Simulation summary

Within DFT (r2SCAN), orthorhombic Ni₃Pd (Fmmm) is found to have a volume of 11.7 Å³ per atom.
rhombohedral AlAsBN (R3m) was studied in MS2, where its energy of formation equals -0.67 eV per atom.
Within hybrid DFT (HSE06), orthorhombic ordered In₀.₇₅Ga₀.₂₅P₀.₇₅Sb₀.₂₅ (Pmm2) is found to have a calculated band gap of 0.52 eV.
Within DFT (r2SCAN), tetragonal ordered Hf₀.₅Zr₀.₅RuSb (P-4m2) (uniaxial [110] strain of +2.4%) is found to have a lowest optical phonon at the zone centre (negative if imaginary) of 83.06 cm⁻¹.
Within PBEsol+D3(BJ), cubic ordered Sr₀.₂₅Ca₀.₇₅O (Pm-3m) is found to have a calculated smallest direct gap of 3.194 eV.
orthorhombic P₂W (Cmc2₁) (+1% isotropic strain within the (100) plane) was studied in hybrid DFT (HSE06), where its density of states within about 0.2 eV of the Fermi level equals 0.132 states/eV per atom, its energy relative to the unstrained cell equals 4.165 meV/atom and its mean in-plane stress, positive in tension equals 4.569 GPa.
Within DFT (r2SCAN), monoclinic Ag₂Co₃Sn (C2/m) is found to have a lowest optical phonon at the zone centre (negative if imaginary) of 75.70 cm⁻¹.
YTiNO2 (I212121) was studied in DFT (r2SCAN), where its calculated smallest direct gap equals 1.962 eV.
Within DFT (r2SCAN), Sn3Ge3Si4 (R3m) is found to have an energy of formation of 0.11 eV per atom.
tetragonal AlBN₂ (P-4m2) (under an applied pressure of 7.5 GPa) was studied in DFT (r2SCAN) (remark: doubtful: two programs disagree under PBEsol), where its lattice thermal conductivity along the c axis at 300 K equals 108.4 W/(m K).
Within DFT (LDA), Ca5MgGe2O2 (Imm2) (remark: doubtful: the cell and its end members may not have kept one structure) is found to have an energy of mixing from Ca3GeO and Mg3GeO in the Imma structure of 4.156 meV/atom.
orthorhombic ClO₂Rb (Cmcm) (under +5.4% shear between [001] and [100]) was studied in PBEsol+D3(BJ), where its energy relative to the unstrained cell equals 1.073 meV/atom and its shear stress equals 0.336 GPa.
Within SOGGA, cubic Pb₂Pt (Fm-3m) is found to have a bulk modulus of 88 GPa.
Within WC, α-PbO2-type GeO2 (Pbcn) (+3.6% shear strain between [001] and [010]) is found to have a calculated smallest direct gap of 2.140 eV. Experimentally, unstrained GeO2 (rutile, P42/mnm) has a band gap of 4.6 eV (single crystal, spectroscopic ellipsometry).
orthorhombic Au₂BaP₄ (Fddd) (+2% (010) biaxial strain, out-of-plane dimension fixed) was studied in DFT (r2SCAN), where its calculated smallest direct gap equals 0.808 eV.
Within DFT (LDA), rhombohedral Br₆CaLi₂Pb (R3) is found to have a mean electron mass of 0.92 electron masses.
orthorhombic O₆Ta₂Zn (Imm2) was studied in r2SCAN+rVV10 (remark: doubtful), where its hole mass (harmonic mean over directions) equals 1.584 m_e.
HgZnSeS (Cc) (-1.2% uniaxial strain along [010]) was studied in DFT-PBEsol (remark: without LO-TO splitting), where its top optical phonon equals 309 cm⁻¹.
Within DFT (r2SCAN), Cs4RbCuO2Te (P4/mmm) (+1.12% shear strain between [110] and [001]) (remark: without LO-TO splitting) is found to have a top optical phonon of 609 cm⁻¹.
TiPb2O6 (P-31m) was studied in DFT (LDA) (remark: doubtful), where its static permittivity equals 42.4.
Sn2Cd2SeTe3 (Pm) was studied in r2SCAN+rVV10, where its energy of formation equals -0.36 eV per atom.
trigonal Al₃In₃NP₅ (P3m1) (uniaxial strain ∥ [1-100]: +1.5%, transverse dimensions constant) was studied in r2SCANh, where its energy relative to the unstrained cell equals 2.357 meV/atom and its uniaxial stress, positive in tension equals 2.314 GPa.
Within hybrid DFT (HSE06), HfCoGe2 (P4/nmm) (+4.5% biaxial strain in the (110) plane, other dimensions held) is found to have an energy relative to the unstrained cell of 62.13 meV/atom and a mean in-plane stress, positive in tension of 12.76 GPa.
orthorhombic Pb₄S₃SeSnTe (Imm2) was studied in DFT (r2SCAN) (remark: doubtful: the cells may differ in a second way, such as a distortion that only some of them made, so their differences needn't come from the stated change), where its calculated band gap equals 0.45 eV.